First-principles data

FeRhPtAl in Pmmm, No. 47, P = 3 GPa by GGA-PBEsol -> V/N 13.3 Å^3/atom
BaPbRu2O6 in P4/mmm, No. 123 by GGA-PBEsol (remark: doubtful) -> N(E) within ~0.2 eV of EF 0.534 states/eV per atom, maximum site-projected spin moment 0.968 μB
TiHfCN in P4/mmm by PET-MAD-S 1.6 (machine-learned potential) -> V/N 11.0 Å^3/atom
NiCoRuAl3 in P4mm, No. 99 by r²SCAN -> N(E) within ~0.2 eV of EF 0.372 states/eV per atom
δ′-NbN in P63/mmc by PET-MAD-S 1.6 (machine-learned potential) -> heat of formation -1.34 eV per atom [experiment: NbN (phase not stated): formation enthalpy = -59 kcal/mol (298 K)]
cubic HfO2 in Fm-3m by SCAN (remark: doubtful) -> lowest q = 0 optical phonon frequency ν_opt (minus sign if imaginary) 232.3 cm^-1
Al3V3N8 in R-3m, No. 166, (0001) in-plane biaxial strain of -3% by GGA-PBE -> a 5.641 Å, c-axis length 14.45 Å, volumetric mass density 4.327 g/cm^3, mean NN distance 1.860 Å, shortest N–X distance (X in the first shell) 1.817 Å, distance from N to its farthest first-shell neighbor 2.012 Å
Li2SnN2 in P-3m1, No. 164, [0001], [1-100] shear strain component = +3.38% by GGA-PBEsol -> lowest q = 0 optical phonon frequency ν_opt (minus sign if imaginary) 244.9 cm^-1
MnFeCo3Pt3 in P4mm, No. 99 by GGA-PBEsol -> magnetization M 1.40 μ_B/atom
3C-SiC by WC -> effective mass of electrons 0.29 m₀ [experiment: electron mass = 0.32 m_e (3C, conductivity)]
SiGe in R-3m, No. 166, (0001)-plane biaxial strain: +1%, cell clamped out of plane by GFN1-xTB (tight binding) -> lowest q = 0 optical phonon frequency ν_opt (minus sign if imaginary) 66.61 cm^-1
Ag2As2S3Te3 in Cm, No. 8, (001) in-plane biaxial strain of +1% by GGA-PBE -> a 11.03 Å, unit-cell edge length b 8.350 Å, c-axis length 8.456 Å, volumetric mass density 4.514 g/cm^3, mean NN distance 2.478 Å, shortest Ag–X distance (X in the first shell) 2.583 Å
Cd5HgS5Se in P3m1 by LAK -> effective mass of electrons 0.16 m₀
TiSn2Si3O12 in P2, No. 3, (100) in-plane biaxial strain of +2% by GGA-PBEsol (remark: doubtful) -> harmonic average of the effective mass of holes over crystal directions 5.792 m₀
WMoS4 in P-6m2, No. 187 by LDA (remark: doubtful: it includes the strain energy of another functional's geometry) -> heat of formation -1.12 eV per atom
Fe7O8 in R-3m by PET-OMat-S (machine-learned potential) (remark: doubtful) -> lowest q = 0 optical phonon frequency ν_opt (minus sign if imaginary) -295.6 cm^-1
TeSe5 in C2, No. 5 by GGA-PBE -> lowest q = 0 optical phonon frequency ν_opt (minus sign if imaginary) 48.70 cm^-1
MgZn3S4 in P3m1, No. 156, under uniaxial strain of -3.6% in the [0001] direction by HSE06@PBE -> calculated energy gap 3.54 eV [experiment: Zn0.75Mg0.25S (alloy, P63mc): band gap = 3.95 eV (film, 300 K, optical transmission)]
AlB6N7 in Fmm2, No. 42 by LDA -> effective mass of electrons 0.53 m₀
Hf2SSe3 in P3m1 by LDA -> V/N 22.6 Å^3/atom
In3GaP4 in Pmmm, at 1.5 GPa by GGA-PBEsol (remark: doubtful) -> N(E) within ~0.2 eV of EF 0.365 states/eV per atom
NaVOH3 in P-1, No. 2, with the lattice vectors of NaNbOH3 by r²SCAN -> maximum site-projected spin moment 0.802 μB
LaB6 in Pm-3m, No. 221 by GGA-PBE -> N(E) within ~0.2 eV of EF 0.117 states/eV per atom
FeGaO2Br2, sheet by LDA -> calculated energy gap 0.46 eV
ZnSiN2 in P3m1, No. 156, under uniaxial strain of -1% in the [0001] direction by GW (G0W0 from LDA) -> calculated energy gap 2.06 eV
GeSi4C5 in P3m1, No. 156 by GGA-PBE -> a 3.133 Å, c-axis length 12.83 Å, volumetric mass density 3.730 g/cm^3, mean NN distance 1.908 Å
PbSiGe2 in P3m1, No. 156, (0001) in-plane biaxial strain of +1.6% by GGA-PBE -> lattice strain perpendicular to the (0001) planes -0.835 %
monoclinic Li2MnO3, (001) in-plane biaxial strain of +3% by LDA -> V/N 8.1 Å^3/atom [experiment: unstrained Li2MnO3 (C2/m): volume = 8.32 Å³/atom (diffraction)]
TaMoSe4, free-standing 2D crystal, -1% in-plane uniaxial strain perpendicular to the shortest lattice vector by r²SCAN -> a 3.417 Å, unit-cell edge length b 5.852 Å, mean NN distance 2.554 Å, thickness between the outermost atoms 3.334 Å, shortest Se–X distance (X in the first shell) 2.546 Å, distance from Se to its farthest first-shell neighbor 2.585 Å
Be2YN2Cl in P-6m2, No. 187 by GGA-PBE (remark: doubtful) -> harmonic average of the effective mass of holes over crystal directions 1.218 m₀
HgZn4S5 in R3m by WC -> effective mass of electrons 0.12 m₀
TiS in P6_3/mmc, No. 194, (0001) in-plane biaxial strain of +2.25% by LDA -> N(E) within ~0.2 eV of EF 0.689 states/eV per atom, mean Fermi speed 2.839 10⁵ m/s, elastic strain energy 10.96 meV/atom, average of the two in-plane principal stresses (tension taken as positive) 5.176 GPa